According to r²SCAN+D3(BJ)-ATM, the (010) surface of ScZrZn2 (Cmcm) (4.7 Å film) has a density of electronic states g(E) within roughly 0.2 eV on either side of the Fermi level of 1.294 states/eV per atom. At the PET-OMat-S (machine-learned potential) level, orthorhombic ordered Ta0.5Nb2.5Se12I (#66) shows a B0 of 14 GPa. At the DFT-HSE06 level, F substituting for O (site 2 of 3) in Sr2Sb2O7 (Imma) (1 in 28) shows a calculated maximum gap around the Fermi energy of 2.832 eV and a calculated occupied-unoccupied gap of 0.000 eV. As measured, Sr2Sb2O7 (Imma) has an optical gap of 4.3 eV (from a Tauc plot, at an unstated temperature, by diffuse reflectance, on a powder). At the DFT (LDA) level, In7GeN6As2 (Pmm2) (far pair) shows a density of electronic states g(E) within roughly 0.4 eV on either side of the Fermi level of 0.121 states/eV per atom.